formula & system & theory & V/N [A^3/atom] & measured \\
\hline
AlB2-type zirconium boride & [1$\bar{1}$00] axis strained uniaxially by -1.6% & r2SCAN meta-GGA & 10 & unstrained ZrB2 (P6/mmm): volume = 10.18 Å³/atom (diffraction) \\